- ZrHfO4 in Pc, No. 7, (010) face, 15.1-Å-thick slab: SCAN conduction band minimum below the vacuum level 3.5 eV
- MoWSe4 in P-6m2, No. 187, vanadium replacing Mo, doped at 1 in 4, biaxially strained by -1.6% in the (0001) plane: PBE+D3(BJ) (remark: doubtful: the moment doesn't fit the electron count, so bands are partly filled on this k-mesh) total spin magnetic moment of the cell 0.522 μ_B, largest local magnetic moment (spin contribution) 0.197 μ_B
- AlCu2Ti in P4mm, No. 99, (110) face, 10.3-Å-thick slab: DFT-PBE mean nearest-neighbour distance 2.513 Å, height difference between the highest and lowest nuclei in the film 8.540 Å, minimum nearest-neighbour distance 2.465 Å
- AlGa5N6 in P31m, No. 157, V(N)[0] center (site 3 of 3), 36-atom cell, chemical potentials of the pure elements: MACE-MPA-0 (machine-learned potential) E_f 4.0 eV
- NiAs-type CrSb in P63/mmc, No. 194, (10-10) face, 13.9-Å-thick slab: DFT-PBE density of states N(E) averaged over approximately E_F ± 0.2 eV 0.514 states/eV per atom, electron spin polarization in an energy window around E_F 43.66 %, largest local magnetic moment (spin contribution) 3.062 μ_B
- low cristobalite (SiO2), (001) face, 10.6-Å-thick slab: DFT-PBE calculated E_g 3.7 eV [observed: bulk SiO2 (amorphous, fused silica): band gap = 9.0 eV (298 K)]
- diamond cubic Si in Fd-3m: HSE06@PBE calculated largest eigenvalue gap in the neighborhood of the Fermi level 1.172 eV, calculated highest occupied to lowest unoccupied eigenvalue gap 1.172 eV [observed: band gap = 1.11 eV (300 K)]
- rock-salt TiN in Fm-3m, (001) surface, 4.2 Å film: RPBE density of states N(E) averaged over approximately E_F ± 0.2 eV 0.561 states/eV per atom
- rock-salt HfN in Fm-3m, (001) surface, 4.5 Å film: DFT-PBE mean nearest-neighbour distance 2.236 Å, height difference between the highest and lowest nuclei in the film 2.357 Å, minimum nearest-neighbour distance 2.236 Å
- MnP-type PdGe, (001) face, 12.7-Å-thick slab: DFT-PBE density of states N(E) averaged over approximately E_F ± 0.2 eV 0.442 states/eV per atom
- Sc2InGaO6 in R3, Sn substituting for Ga, 1 in 4: DFT-PBE cell length a 5.383 Å, unit-cell parameter c 14.43 Å, doped-site bond distance d_avg, averaged over the 6 nearest neighbours 2.134 Å, atomic volume change ΔΩ/Ω_0 2.397 %
- rocksalt NiO, (110) face, 5.7-Å-thick slab: DFT (LDA) (remark: doubtful) mean nearest-neighbour distance 1.942 Å, height difference between the highest and lowest nuclei in the film 4.251 Å, minimum nearest-neighbour distance 1.892 Å
- NaAuO2 in C2/m, (100) surface, 6.0 Å film: PBE0@PBE calculated smallest valence-to-conduction band gap at the same k-point 4.008 eV
- TiHf2S6 in C2/m, No. 12, 2D sheet, 1-layer slab: vdW-DF-cx conduction band minimum below the vacuum level 5.7 eV
- zinc-blende HgSe in F-43m: DFT-PBE volume 31 A^3/atom [observed: volume = 28.15 Å³/atom (diffraction)]
- double perovskite WMgBa2O6 in Fm-3m, No. 225, V(O)[0] center, periodic cell with 30 atoms: DFT-PBEsol mean outward NN displacement Δr around the defect 0.033 Å, maximum host-atom displacement 0.094 Å